Simulation summary

Within PBEsol, a sheet of WMoTe4 (+1% uniaxial strain along a shortest lattice vector) is found to have a work function of 4.54 eV.
In (space group I4/mmm) was studied in r²SCAN, where its density of states within about 0.2 eV of the Fermi level equals 0.462 states/eV per atom, its elastic constant C11 equals 37.20 GPa, its elastic constant C12 equals 41.87 GPa, its elastic constant C13 equals 41.24 GPa, its elastic constant C33 equals 36.91 GPa and its elastic constant C44 equals 6.45 GPa. Experimentally, In (I4/mmm) has a C11 of 44.5 GPa (single crystal, 293 K), a C12 of 40.06 GPa (tetragonal, single crystal, 300 K, adiabatic), a C13 of 41.51 GPa (bct, single crystal, 300 K), a C33 of 44.4 GPa (single crystal, 293 K) and a C44 of 6.51 GPa (single crystal, 300 K).
Pb2LaNbO6 (space group C2/m) (+1% biaxial strain in the (010) plane, other dimensions held) was studied in PBE, where its electron effective mass equals 0.37 electron masses.
Within PET-MAD-S 1.6+D3(BJ) (machine-learned potential), Al2 F9 In1 (space group P4/mmm, No. 123) is found to have a lowest optical phonon at the zone centre (negative if imaginary) of -137.4 cm⁻¹.
Ag2 Ni1 Zn1 (space group P4/mmm, No. 123) was studied in MACE-MPA-0 (machine-learned potential) (remark: without LO-TO splitting), where its highest zone-center phonon equals 186 cm⁻¹.
Within PBEsol, Al2 O6 Sn1 Zn1 (space group P6̄m2, No. 187) (on the lattice of Sc2ZnSnO6) is found to have a mean distance to the nearest neighbour of 2.030 Å and a mean distance from the Al site to its 3 nearest neighbours of 2.058 Å.
Within MS2, Ge2 Pd1 Pt3 Si2 (space group Pm, No. 6) (+1.6% uniaxial strain along [001], other dimensions held) is found to have a calculated band gap of 0.00 eV.
Zn5STe4 (space group R3m) (-1.2% biaxial strain in the (0001) plane) was studied in PBEsol, where its hole mass (harmonic mean over directions) equals 0.191 m_e, its energy relative to the unstrained cell equals 2.781 meV/atom and its mean in-plane stress, positive in tension equals -1.344 GPa.
Mg1 Pd1 (space group P4/mmm, No. 123) was studied in WC, where its volume equals 15.7 Å³ per atom. Experiment gives Mg1 Pd1 (Pm-3m) a volume of 15.78 Å³/atom (diffraction).
Within r²SCAN, vacancy-ordered double perovskite potassium hexabromoplatinate(IV) (space group Fm3̄m, No. 225) (at 2 GPa) (remark: doubtful) is found to have a hole mass (harmonic mean over directions) of 0.937 m_e.
Within PET-OMAD-S (machine-learned potential), Hf5Zr2N7 (space group C2/m) is found to have a shear modulus (Hill average) of 149.8 GPa, a Young's modulus (Hill average) of 376.8 GPa, a Poisson's ratio (Hill average) of 0.258, a longitudinal speed of sound in a polycrystal of 6.156 km/s, a transverse speed of sound in a polycrystal of 3.517 km/s and an elastic Debye temperature of 515.6 K.
Within PBE, Ga2 In1 N3 (space group Cm, No. 8) (+2% biaxial strain in the (100) plane, other dimensions held) (remark: doubtful: the gap is so narrow that the bands may be inverted) is found to have an electron effective mass of 0.05 electron masses.
Si2 Sn1 (space group I4̄m2, No. 119) (+1.6% biaxial strain in the (110) plane) was studied in HSE06, where its calculated smallest direct gap equals 0.900 eV.
Within r²SCAN, Bi2 Cd1 O6 (space group C2/m, No. 12) (remark: doubtful: so small a gap may close between the k-points) is found to have a calculated band gap of 0.10 eV.
Within PET-OMat-S (machine-learned potential), Al2 As3 In4 P3 (space group Pmm2, No. 25) is found to have a bulk modulus of 60 GPa.
Within PET-OMAD-S (machine-learned potential), hcp lutetium is found to have a volume of 27.0 Å³ per atom. When it is measured, the volume is 29.50 Å³/atom (diffraction).
Within PET-OMat-S (machine-learned potential), Bi1 Cs2 I6 Na1 (space group I4/mmm, No. 139) is found to have a volume of 49.2 Å³ per atom.
cubic perovskite potassium zinc fluoride was studied in PBEsol, where its Poisson's ratio (Hill average) equals 0.302, its longitudinal speed of sound in a polycrystal equals 5.753 km/s, its transverse speed of sound in a polycrystal equals 3.063 km/s and its elastic Debye temperature equals 429.9 K. As measured, KZnF3 (Pm-3m) has a Poisson's ratio of 0.289 (perovskite, 295 K, Hill average of measured single-crystal constants, ultrasonic pulse), a longitudinal speed of sound of 5.733 km/s (perovskite, 295 K, Hill average of measured single-crystal constants, ultrasonic pulse), a transverse speed of sound of 3.121 km/s (perovskite, 295 K, Hill average of measured single-crystal constants, ultrasonic pulse) and a Debye temperature of 437 K (from elastic constants, quoted as experimental).
hexagonal tungsten trioxide (space group P6/mmm, No. 191) was studied in PBE, where its calculated smallest direct gap equals 1.387 eV. Experimentally, WO3 (P21/c) has a smallest direct gap of 3.5 eV (direct optical gap, photoelectrochemical).
Ag1 I6 K2 W1 (space group Fm3̄m, No. 225) was studied in PET-MAD-S 1.6 (machine-learned potential), where its volume equals 37.9 Å³ per atom.
Co1 Ni4 Si10 (space group Immm, No. 71) (-2.4% biaxial strain in the (001) plane) was studied in PBEsol, where its longest distance from Si to its first shell of neighbours equals 2.347 Å and its strain normal to the (001) plane equals 2.067 %.
Mo1 S1 Te1 (space group R3m, No. 160) was studied in optB88-vdW, where its formation energy equals -0.57 eV per atom.
Ag2 Br1 P1 Pb1 (space group Cmmm, No. 65) was studied in r²SCAN, where its calculated band gap equals 0.00 eV.
layered LiTiO₂ (space group R3̄m, No. 166) (on the lattice of LiMoO2) was studied in LDA+U, where its density of states within about 0.2 eV of the Fermi level equals 0.305 states/eV per atom and its mean Fermi velocity equals 4.758 10⁵ m/s.